When marcasite-type ruthenium diantimonide (geometry: r2SCAN) is calculated with HLE17, the calculated band gap is 0.07 eV. Experiment gives it a band gap of 0.29 eV (orthorhombic marcasite-type, single crystal, electrical resistivity).
We ran LC-ωPBE on B3 beryllium sulphide (geometry: r2SCAN) and found that its calculated band gap is 8.90 eV. In experiments on BeS (F-43m), the band gap is 5.5 eV.
When orthorhombic lead(II) bromide (geometry optimized at the r²SCAN+rVV10 level) is calculated with HISS, the calculated band gap is 4.41 eV. Measurements on PbBr2 (Pnma) find an optical gap of 3.97 eV (8 K, polarized reflectance).
When cesium antimony iodide in P-3m1 is calculated with r2SCAN+D3, the calculated band gap is 1.58 eV. As measured, it has a band gap of 2.05 eV (layered perovskite).
We ran BEEF-vdW on Cs2Ag2TiS4 in P42/mcm and found that its calculated band gap is 1.76 eV. Measurements on it find a band gap of 2.44 eV (optical absorption).
We ran r2SCAN+D4 on half-Heusler HfPdSn and found that its calculated band gap is 0.48 eV.
We ran rVV10 on pseudowollastonite-type strontium metasilicate and found that its calculated band gap is 4.29 eV.
When Ge1 Te4 Zr1 in Cmc21 (geometry optimized at the r²SCAN+rVV10 level) is calculated with HISS, the calculated band gap is 0.94 eV. In the lab, it shows a band gap of 0.5 eV (photoresponse onset).
We ran CAM-B3LYP on orthoferrite SmFeO3 in Pnma (r2SCAN+U relaxed structure) (remark: 4f levels left out) and found that its calculated band gap is 6.71 eV. In the lab, it shows an optical gap of 2.06 eV.
When Ba1 S5 Sn2 in Pccn is calculated with PBE+D3, the calculated band gap is 1.51 eV. Experimentally, Ba1 S5 Sn2 (orthorhombic) has a band gap of 2.35 eV (single crystal, approximate value).
We ran G0W0@r2SCAN, plus r2SCAN's shift by spin-orbit coupling on skutterudite CeFe4P12 (geometry: r2SCAN) and found that its calculated band gap is 0.69 eV. Experiment gives CeFe4P12 (Im-3) an optical gap of 0.23 eV (filled skutterudite, optical).
We ran DD-r2SCANH with spin-orbit coupling on CsCl-type thallium(I) bromide in Pm-3m (geometry optimized at the r²SCAN+rVV10 level) and found that its calculated band gap is 2.31 eV. Experimentally, it has a band gap of 2.68 eV (CsCl type).
We ran r2SCANh on chalcopyrite silver aluminium sulfide (geometry: r2SCAN) and found that its calculated band gap is 3.17 eV. As measured, AgAlS2 (I-42d) has a band gap of 3.13 eV (chalcopyrite).
When Sn2P2Se6 in P21/c (on the r2SCAN+rVV10 structure) is calculated with evGW0, the calculated band gap is 2.06 eV. In the lab, it shows a band gap of 1.73 eV (single crystal).
When calciotantite (CaTa4O11) is calculated with AM05, the calculated band gap is 3.62 eV. Measurements on it find a band gap of 4.4 eV (powder).
When Cs2CdGe3S8 in P212121 is calculated with DFT-PBEsol, the calculated band gap is 2.29 eV. Experiment gives it a band gap of 3.38 eV (orthorhombic).
We ran optB86b-vdW on PbBi2S4 in Pnma and found that its calculated band gap is 1.07 eV.
We ran QSGW with the vertex on omeiite (OsAs2) (geometry: r2SCAN) and found that its calculated band gap is 1.04 eV. Measurements on it find an optical gap of 0.9 eV (298 K, approximate, diffuse reflectance).
We ran LAK on CsDyZnTe3 in Cmcm (on the r2SCAN+rVV10 structure) (remark: 4f levels left out) and found that its calculated band gap is 1.80 eV. In the lab, it shows a band gap of 2.12 eV (approximate value).
We ran B3LYP on rutile MgF2 in P42/mnm and found that its calculated band gap is 9.56 eV. Experimentally, MgF2 (P42/mnm) has a band gap of 12.2 eV.
We ran DFT-HSE06 on wurtzite cadmium sulphide in P63mc (geometry optimized at the r²SCAN+rVV10 level) and found that its calculated band gap is 2.22 eV. Measurements on it find a band gap of 2.4 eV (greenockite).
When Ag1 K2 S4 V1 in Fddd (geometry optimized at the r²SCAN+rVV10 level) is calculated with G0W0@r2SCAN, plus r2SCAN's shift by spin-orbit coupling, the calculated band gap is 2.68 eV.
We ran r2SCANh on monoclinic lithium metazirconate and found that its calculated band gap is 5.37 eV. As measured, it has a smallest direct gap of 5.5 eV (powder, UV-vis diffuse reflectance).
We ran DFT-PBEsol on K2Mo2O7 in P-1 and found that its calculated band gap is 3.40 eV.
We ran B3LYP on 2-manganese tetraphosphide in P-1 and found that its calculated band gap is 1.95 eV. Experimentally, MnP4 (monoclinic 8-layer (8L), C2/c) has a band gap of 0.28 eV (single crystal, thermal gap, twice the resistivity activation energy, resistivity vs temperature).
We ran DFT-PBE on BiO(IO3) in Pca21 and found that its calculated band gap is 2.45 eV. When BiO(IO3) (Pca21) is measured, the optical gap is 3.27 eV (indirect, hydrothermal photocatalyst powder, UV-vis diffuse reflectance Tauc).
When melilite-type Sr2CdGe2OS6 is calculated with revPBE+D3, the calculated band gap is 2.45 eV. When it is measured, the band gap is 3.13 eV (powder, 295 K, diffuse reflectance).
We ran DFT-HSE06 on β-germanium(IV) sulfide in P21/c (geometry optimized at the r²SCAN+rVV10 level) and found that its calculated band gap is 3.49 eV. In the lab, GeS2 (amorphous) shows an optical gap of 3.15 eV.
When Rb2In2(Te4O10)(TeO3)2 in P-1 is calculated with DFT-r2SCAN, the calculated band gap is 3.51 eV.
We ran DFT (LDA) on bismuth telluride iodide in P3m1 and found that its calculated band gap is 1.01 eV. Experimentally, it has a band gap of 0.38 eV (trigonal layered ambient-pressure phase).
When thallium selenoiodide in P4/mnc (geometry optimized at the r²SCAN+rVV10 level) is calculated with r2SCAN with spin-orbit coupling, the calculated band gap is 1.48 eV. In experiments on it, the band gap is 1.86 eV (tetragonal, direct).
We ran DD-r2SCANH on Li3N in P6/mmm (on the r2SCAN structure) and found that its calculated band gap is 2.62 eV. When it is measured, the band gap is 2.2 eV (300 K).